Within LAK, rock-salt ScSb (Fm-3m) is found to have a volume of 26.4 Å^3/atom. When it is measured, the volume is 24.87 Å³/atom (diffraction).
Within DFT-PBE, monoclinic AlTi4SiC2 (Pm) (external pressure of 15 GPa) is found to have a volume of 12.4 Å^3/atom.
orthorhombic W3V2Zr (Cmmm) was studied in DFT-PBEsol, where its volume equals 15.6 Å^3/atom.
Within DFT-PBE, Rb2SnF6 (P-3m1) (remark: doubtful) is found to have a directionally averaged hole effective mass (harmonic mean) of 8.073 m_e.
trigonal Al3PAs2 (P3m1) was studied in DFT-PBE, where its frequency of the lowest Γ-point optical mode (negative values denote imaginary frequencies) equals 68.43 cm^-1, its relative permittivity ε_r (electronic contribution, averaged over directions) equals 9.027, its long-wavelength refractive index n_∞ averaged over polarisation directions equals 3.005 and its optical anisotropy Δn (n_e − n_o) equals -0.002.
A sheet of GeSb2STe3 (uniaxial strain ε_yy = -3%, y in-plane and ⊥ shortest lattice vector) was studied in PET-OMat-S (machine-learned potential), where its ΔE vs. the undeformed cell equals 2.870 meV atom⁻¹ and its uniaxial stress as force per unit width (positive for tension) equals -1.405 N/m.
Within SevenNet-0 (machine-learned potential), tetragonal Zn6VNb (P4/mmm) is found to have a polycrystalline shear modulus in the Voigt-Reuss-Hill approximation of 32.30 GPa, a VRH Young's modulus of 88.73 GPa, an elastic stiffness constant C11 of 150.9 GPa, an elastic stiffness constant C12 of 106.1 GPa, an elastic stiffness constant C13 of 98.49 GPa and an elastic stiffness constant C33 of 145.7 GPa.
Within SCAN, tetragonal Al2YLaO6 (I-42m) (external pressure of 1.5 GPa) (remark: doubtful) is found to have a directionally averaged hole effective mass (harmonic mean) of 1.129 m_e.
Within DFT-PBEsol, Cs2AgYCl6 (Fm-3m) (+1% biaxial strain in the (001) plane) (remark: without LO-TO splitting) is found to have a maximum zone-center phonon frequency (no LO-TO splitting) of 291 cm^-1.
Within HSE06@PBE, AlN ((0001) biaxial strain, ε = -0.5%) is found to have a computed bandgap of 5.65 eV. As measured, unstrained AlN (2H, P63mc) has a band gap of 6.2 eV (direct).
tetragonal ordered In0.5Ga0.5P0.5Sb0.5 (I-4m2) was studied in PET-OMAD-S (machine-learned potential), where its relative energy E_rel (reference: Pmm2 ordering) equals 5.994 meV atom⁻¹.
CdHgSe2 (P3m1) was studied in DFT-PBEsol, where its frequency of the lowest Γ-point optical mode (negative values denote imaginary frequencies) equals 24.75 cm^-1.
tetragonal Ti4LaCa2LiO12 (I4/mmm) was studied in PBE+U, where its computed lowest direct band-gap energy E_dir equals 2.417 eV.
Within DFT-PBE, orthorhombic Ti2HfBa3O9 (Amm2) ([001] axis strained uniaxially by -1%) is found to have a CBM effective mass of 0.84 m_e.
A sheet of HfSTe (+1% biaxial strain in its plane) was studied in DFT-PBE, where its ΔE vs. the undeformed cell equals 1.684 meV atom⁻¹ and its average in-plane stress σ_2D (+ tensile, − compressive) equals 0.679 N/m.
PdPtCo2O4 (C2/m) (-1% biaxial strain in the (010) plane) was studied in DFT (LDA), where its volume equals 9.7 Å^3/atom.
cubic GaCdPtLi (F-43m) was studied in DFT-PBE, where its mean density of states in a window of roughly ±0.2 eV centred on E_F equals 0.304 states/eV per atom and its mean Fermi speed equals 10.58 10⁵ m/s.
rhombohedral ordered K0.5Li0.5NbO3 (R3) was studied in DFT-r2SCAN, where its computed bandgap equals 3.06 eV.
Ga2PAs (P3m1) was studied in WC, where its Debye temperature derived from elastic moduli equals 373.1 K.
Within DFT-PBEsol, monoclinic ordered Hf0.5Ti0.5NiSi2 (Pm) ([100] axis strained uniaxially by +1%) is found to have a mean density of states in a window of roughly ±0.2 eV centred on E_F of 0.568 states/eV per atom.
Within PET-OMat-S (machine-learned potential), rhombohedral ordered AlP0.2As0.8 (R3m) is found to have a formation energy of -0.50 eV/atom.
K6FeBi5 (Pmmn) was studied in DFT-PBE, where its maximum spin magnetic moment on a single atom equals 2.820 μB.
A sheet of C (+1.5% uniaxial strain in its plane, at right angles to a shortest lattice vector) was studied in SCC-DFTB+LJ (tight binding), where its ΔE vs. the undeformed cell equals 7.144 meV atom⁻¹ and its uniaxial stress as force per unit width (positive for tension) equals 5.716 N/m.
Within DFT-PBEsol, rhombohedral ordered Sc0.5In0.25Al0.25N (R-3m) is found to have a frequency of the lowest Γ-point optical mode (negative values denote imaginary frequencies) of 118.0 cm^-1, a relative permittivity ε_r (electronic contribution, averaged over directions) of 8.498, a long-wavelength refractive index n_∞ averaged over polarisation directions of 2.915 and an optical anisotropy Δn (n_e − n_o) of -0.033.
Within DFT-PBE, trigonal ordered Sn0.625Si0.375 (P3m1) (external pressure of 2 GPa) is found to have a unit-cell parameter a of 4.300 Å, a lattice parameter c of 14.34 Å, a density of 4.901 g/cm^3, a mean distance to the closest neighbouring atom of 2.595 Å and an average of the 4 shortest interatomic distances from the Sn site of 2.730 Å.
TiN (ε = +1.5% along [111], all other strain components zero) was studied in MEAM (force field), where its frequency of the lowest Γ-point optical mode (negative values denote imaginary frequencies) equals 459.2 cm^-1.
monoclinic ordered Ga0.625Al0.375N (Cm) ((001) biaxial strain, ε = +2.4%) was studied in DFT-PBE, where its directionally averaged hole effective mass (harmonic mean) equals 0.497 m_e, its ΔE vs. the undeformed cell equals 15.93 meV atom⁻¹ and its average of the two in-plane principal stresses (tension taken as positive) equals 9.126 GPa.
Ca2Cl3Br (P-6m2) was studied in PBEsol+D3(BJ), where its frequency of the lowest Γ-point optical mode (negative values denote imaginary frequencies) equals 14.36 cm^-1.
cubic AgCo (Pm-3m) was studied in DFT-PBE, where its formation energy equals 0.55 eV/atom.
trigonal Ga2InN3 (P3m1) was studied in HSE06@PBE, where its computed lowest direct band-gap energy E_dir equals 1.532 eV.
Within DFT-r2SCAN, monoclinic ordered Ge0.75Sn0.25O2 (C2/m) is found to have a unit-cell parameter a of 8.954 Å, a cell length b of 5.940 Å, a lattice parameter c of 4.515 Å, a density of 6.426 g/cm^3, a mean distance to the closest neighbouring atom of 1.903 Å and a conventional unit cell angle β of 90.81 °.
Within DFT-PBEsol, rhombohedral ordered Rb0.5Li0.5Ta0.5Nb0.5O3 (R3m) is found to have a computed bandgap of 2.52 eV.